## CsIO4 (Pnma)
r²SCAN results
V/N: 21.2 A^3/atom
expt.: volume = 21.20 Å³/atom (diffraction)

## rhombohedral Ti3VTe8 (#166)
r²SCAN+rVV10 results
average Ti Bader charge: 1.48 e
average V Bader charge: 1.15 e
average Te Bader charge: -0.70 e

## rhombohedral La7Mo7O30 (#148)
HSE results
calculated direct gap E_g^dir: 1.14 eV

## orthorhombic Sr3Bi4 (#63)
r²SCAN+rVV10 results
formation energy: -0.87 eV/atom

## tetragonal YNi2Zn4 (#136)
r²SCAN results
4d-projected electron count per Y site in the occupied bands: 2.5
yttrium 4d band centre (filled states only, Fermi level at zero): -2.64 eV
3d-projected electron count per Ni site in the occupied bands: 9.1
nickel 3d band centre (filled states only, Fermi level at zero): -1.76 eV
3d-projected electron count per Zn site in the occupied bands: 10
zinc 3d band centre (filled states only, Fermi level at zero): -7.50 eV

## tetragonal MnCrSnO6 (#102)
r²SCAN+U results
K/μ: 2.13
longitudinal acoustic velocity: 8.08 km/s
transverse speed of sound: 4.34 km/s
v_m: 4.85 km/s
Debye temperature (Θ_D): 664 K
κ_min: 2.0 W m⁻¹ K⁻¹

## monoclinic Tl2FeBr2F2 (#12)
r²SCAN+U+rVV10 results
V/N: 23.3 A^3/atom

## cubic RuRhGa2 (#225)
r²SCAN results
4p-projected electron count per Ga site in the occupied bands: 2.0
gallium 4p band centre (filled states only, Fermi level at zero): -4.28 eV

## trigonal Ba3Ce2PuO9 (#164)
r²SCAN results
μ_0M: 0.18 T

## rhombohedral BiFe2ScO6 (#146)
r²SCAN+U results
elastic stiffness C11: 293 GPa
elastic stiffness C12: 148 GPa
elastic stiffness C13: 97.6 GPa
elastic stiffness C33: 208 GPa
elastic stiffness C44: 67.2 GPa
elastic stiffness C14: 8.0 GPa

## monoclinic K2Ta3Cl9 (#12)
r²SCAN+rVV10 results
E_coh (SOC): 4.45 eV/atom

## orthorhombic Hf2ZrSnN (#63)
r²SCAN results
lightness in the CIE L*a*b* color space: 74
CIELAB a*: 1
CIELAB yellow-blue coordinate b*: 7
chroma C*: 7

## Sr8MgCu2 (C2/m)
r²SCAN results
density of states at the Fermi level: 0.88 per eV per atom

## Nb5AlSn2 (I4/mcm)
r²SCAN results
zz component of the Al electric-field-gradient tensor in its principal axis system: 0.77 ×10²¹ V/m²
asymmetry parameter of the electric field gradient at Al: 0.00
Al NQCC (absolute value): 2.73 MHz
highest Al NQR frequency: 0.820 MHz
zz component of the Sn electric-field-gradient tensor in its principal axis system: 10.7 ×10²¹ V/m²
asymmetry parameter of the electric field gradient at Sn: 0.01

## orthorhombic CsTlZnF6 (#74)
HSE results
calculated energy gap: 3.68 eV

## Ag2CdSiTe3S (Cm)
r²SCAN+rVV10 results
average Ag Bader charge: 0.22 e
average Cd Bader charge: 0.69 e
average Si Bader charge: 1.37 e
average Te Bader charge: -0.46 e
average S Bader charge: -1.11 e